DFT results

r²SCAN gives CsLaS2 [No. 166] a volume of 32.9 Å³ per atom.

r²SCAN predicts that RbKAgP [No. 40] has a volume of 29.8 Å³ per atom.

WC predicts that rutile-type RuO2 has a volume of 10.4 Å³ per atom. Experiment gives RuO2 (P42/mnm) a volume of 10.45 Å³/atom (diffraction).

PET-OMAD-S (machine-learned potential) gives IrSi2 [No. 12] a volume of 14.7 Å³ per atom.

WC gives Ca4CdSn2 [No. 166] a volume of 30.3 Å³ per atom.

PET-MAD-S 1.6 (machine-learned potential) predicts that Cs2Cu2SSe [No. 38] has a volume of 35.3 Å³ per atom.

PET-OMAD-S (machine-learned potential) gives LiCuGeSe3 [No. 1] ((1+1) SL) a volume of 21.8 Å³ per atom.

r²SCAN gives SnWO4 [I41md] a volume of 12.1 Å³ per atom. Experimentally, SnWO4 (Pnna) has a volume of 13.65 Å³/atom (diffraction).